Calculated properties

| Crystal | Space group | Case | expt. | Theory | Remark | Result |
|---|---|---|---|---|---|---|
| KAuCl2 | Amm2, orthorhombic | - | - | SevenNet-l3i5 (machine-learned potential) | - | lowest optical-branch frequency at the BZ center (negative for an imaginary mode) -55.94 1/cm |
| L12 Fe3Pt | Pm-3m, cubic | - | Fe0.75Pt0.25 (alloy, Fm-3m): saturation moment per atom 2.2 μB (magnetization) | GGA-PBE | - | magnetization M 2.00 Bohr magnetons per atom |
| Ba2TiSnO6 | P4/mmm, tetragonal | (110) in-plane biaxial strain of -1% | - | GGA-PBE | doubtful | conduction-band effective mass 0.42 m_0 |
| CdSiSe3 | Cm, monoclinic | under 1.5 GPa pressure | - | HSE06@PBE | - | calculated bandgap 0.99 eV |